Crystal & Space group & System & Theory & Remark & Result & experiment \\
\hline
B2 RuAl & Pm-3m & -2.4% uniaxial strain along [001] & PBEsol & - & theoretical band gap 0.00 eV & unstrained RuAl (Pm-3m): band gap 0 eV (metallic, no gap) \\
3R-NbS$_2$ & R3m, rhombohedral & under biaxial strain of -0.5% in the (0001) plane & r2SCAN+D3(BJ) & - & lowest optical phonon at the zone centre (negative if imaginary) 222.0 cm⁻¹ & - \\
CaLaYZn & I4/mmm, tetragonal & - & r2SCAN & - & lowest optical phonon at the zone centre (negative if imaginary) 58.61 cm⁻¹ & - \\
Ba$_2$AuIn$_3$ & Cm, monoclinic & at p = 2 GPa & r2SCAN & - & lowest optical phonon at the zone centre (negative if imaginary) 40.23 cm⁻¹ & - \\
Li$_3$TaS$_3$Te & R3m, rhombohedral & - & r2SCAN & - & volume 29.6 Å³ per atom & - \\
InAlPSb & Pmc2$_1$, orthorhombic & - & r2SCAN & - & volume 27.3 Å³ per atom & - \\
Hf4Au4InGa3 & P-43m & at 1 GPa & r2SCAN+D3(BJ) & - & volume 20.2 Å³ per atom & - \\
K₂Li₄LaAcAs₄ & C2/m & -0.5% isotropic strain within the (001) plane & PBEsol & doubtful & mean electronic relative permittivity 9.411; long-wavelength refractive index (mean over directions) 3.068 & - \\
AgAuCl4 & C2/c & +2% biaxial strain in the (001) plane, other dimensions held & rVV10 & without LO-TO splitting & top optical phonon 318 cm⁻¹ & - \\
Hf$_3$Te$_2$ & I4/mmm, tetragonal & +3% [100] uniaxial strain & rev-vdW-DF2 & - & density of states within about 0.2 eV of the Fermi level 0.537 states/eV per atom; energy relative to the unstrained cell 6.562 meV/atom; uniaxial stress, positive in tension 2.925 GPa & - \\
Ti$_2$TaMoNb$_2$C$_6$ & C2, monoclinic & - & r2SCAN+SOC & - & density of states within about 0.4 eV of the Fermi level 0.326 states/eV per atom & - \\
AuCN & P6mm, hexagonal & - & rVV10 & - & volume 17.1 Å³ per atom & - \\
CsLuS$_2$O$_8$ & P$\bar{3}$m1, trigonal & - & r2SCAN+D3(BJ)-ATM & without LO-TO splitting & top optical phonon 1293 cm⁻¹ & - \\
Au$_3$Cu$_2$Sn & R32, rhombohedral & - & HSE06 & - & density of states within about 0.2 eV of the Fermi level 0.321 states/eV per atom & - \\
BiF3 & Cmcm & - & BEEF-vdW & - & lowest optical phonon at the zone centre (negative if imaginary) 33.74 cm⁻¹ & - \\
Sn$_2$O$_3$ & R$\bar{3}$, rhombohedral & under biaxial strain of -1.2% in the (0001) plane & rVV10 & - & volume 17.2 Å³ per atom & - \\